| Crystal | Space group | System | Functional | Remark | Result | lab value |
|---|---|---|---|---|---|---|
| Y3Sc2InN6 | P3m1 | - | PBE | - | harmonic average of the effective mass of holes over crystal directions 0.579 m_e | - |
| Mn₂Ni | I4/mmm | - | MEAM (force field) | not the ground state; without LO-TO splitting | highest optical phonon frequency at Γ 247 cm-1 | - |
| LaNiCoGe₂ | I-4m2 | - | PBEsol | - | cell volume per atom 16.8 Å³/atom | - |
| Ta₂CrC₃ | Immm | (001) in-plane biaxial strain of +1% | PBEsol | - | a 3.128 angstrom; b 4.415 angstrom; lattice constant c 9.093 angstrom; mass per unit volume 11.90 g/cc; mean NN distance 2.154 angstrom; shortest Ta–X distance (X in the first shell) 2.168 angstrom | - |
| KNaAl₂Te₄ | I422 | - | r2SCAN | without LO-TO splitting | highest optical phonon frequency at Γ 343 cm-1 | - |
| hexagonal Ni₂In | P6₃/mmc | under an applied pressure of 12 GPa | PBE | doubtful: the average over energy may be far from the value at the Fermi level itself, and can even change the other way | average DOS within approximately ±0.2 eV of the Fermi level 0.603 states/eV per atom | - |
| tetradymite-type Sb₂SeTe₂ | R-3m | under biaxial strain of +1.6% in the (0001) plane, other dimensions fixed | r2SCAN+D3(BJ) | - | total energy per atom referenced to zero strain 4.768 meV atom⁻¹; average in-plane normal stress (+ tensile, − compressive) 1.565 GPa | - |
| SbAlP2 | R3m | - | MS2 | - | cell volume per atom 26.4 Å³/atom | - |
| Zr2Ti3N5 | I4/mmm | -0.75% biaxial strain in the (001) plane | PBE | - | cell volume per atom 10.7 Å³/atom | - |
| InOBr | Pmmn | - | PBE+D3(BJ) | - | longest In bond length in the first coordination shell 2.269 angstrom | - |
| ZrMoN₂ | P-6m2 | (0001) in-plane biaxial strain of -1.5% | PBEsol | - | cell volume per atom 10.6 Å³/atom | - |
| pyrite-type CoTe₂ | - | - | MACE-MPA-0 (machine-learned potential) | doubtful: it includes the strain energy of another functional's geometry | ΔE relative to Pnnm 12.20 meV atom⁻¹ | - |
| SnGeO4 | P-3m1 | +2% biaxial strain in the (0001) plane, other dimensions held | rVV10 | doubtful | calculated band gap 0.89 eV | - |
| As2SiTeO8 | Pm | - | rev-vdW-DF2 | - | mass per unit volume 4.061 g/cc; mean NN distance 1.745 angstrom; a 4.737 angstrom; b 6.853 angstrom; lattice constant c 5.461 angstrom; lattice angle β of the conventional cell 90.34 ° | - |
| Rb3V2O2F7 | C2/c | - | PBE+U | - | calculated lowest unoccupied minus highest occupied band energy on the Brillouin-zone sampling grid (can exceed the band gap, 0 if smaller than 0.1 eV) 2.89 eV | - |
| Ga2AlN3 | P3m1 | P3m1 order with 17% unlike pairs | HSEsol | - | calculated direct band gap 3.653 eV | Ga2AlN3 (alloy, P63mc): band gap = 4.09 eV (film, photoluminescence peak) |